Calculations on BaSrGa2As2 [Pm] with DFT-PBE (remark: doubtful: the gap is so narrow that the bands may be crossed or inverted) yield a theoretical direct band gap of 0.709 eV.
Calculations on CaPdCl6 [R-3] with hybrid DFT (HSE06) yield a theoretical direct band gap of 2.375 eV.
With HSE06@PBE, we obtain for SnSi5 [C2/m] a theoretical direct band gap of 1.091 eV.
Calculations on InGaPAs [Pmm2] (-1.5% (001) biaxial strain) with DFT-PBE (remark: doubtful: the gap is so narrow that the bands may be crossed or inverted) yield a theoretical direct band gap of 0.124 eV.
Calculations on Na3As [P63/mmc] with hybrid DFT (HSE06) yield a theoretical direct band gap of 0.675 eV.
With DFT-PBEsol, we obtain for B6N5P [R32] a theoretical direct band gap of 1.840 eV.
With r²SCAN+D3(BJ), we obtain for LaLuSi2O7 [C2] (sheared by +4.5% between the [100] and [010] axes) a theoretical direct band gap of 5.300 eV.
In experiments on ZnGeN2 (Pna21), the band gap is 3.2 eV (powder, diffuse reflectance at room temperature). With hybrid DFT (HSE06), we obtain for ZnGeN2 [R3m] a theoretical direct band gap of 0.299 eV.
Calculations on RuSe2 [Pa-3] with GW (G0W0@PBE) (remark: doubtful: the gap is so narrow that the bands may be crossed or inverted) yield a theoretical direct band gap of 0.305 eV.
Experiment gives YTaO4 (C2/c) a band gap of 5.0 eV (transmittance). Calculations on YTaO4 [Pbcn] with PBE0@PBE yield a theoretical direct band gap of 6.005 eV.
Measurements on unstrained AlSb (zincblende, F-43m) find a smallest direct gap of 2.3 eV (0 K, at zone centre). Calculations on zinc-blende AlSb (+4.5% equibiaxial strain in (111), other strain components zero) with GW (G0W0@PBE) yield a theoretical direct band gap of 1.214 eV.
With HSE06@PBE, we obtain for InGaAlN3 [Cmc21] (+1.5% equibiaxial strain in (010), other strain components zero) a theoretical direct band gap of 2.425 eV.
Calculations on MgCd2ZnS4 [P3m1] with HSE06@PBE yield a theoretical direct band gap of 2.421 eV.
With optB88-vdW, we obtain for Te3MoO12 [R-3] (+0.5% (0001) biaxial strain) a theoretical direct band gap of 1.270 eV.
Calculations on a freestanding sheet of MoTe2 with HSE06@PBE yield a theoretical direct band gap of 1.698 eV.
Calculations on alpha-quartz-type CO2 (at 9 GPa) with HSE06@PBE yield a theoretical direct band gap of 8.983 eV.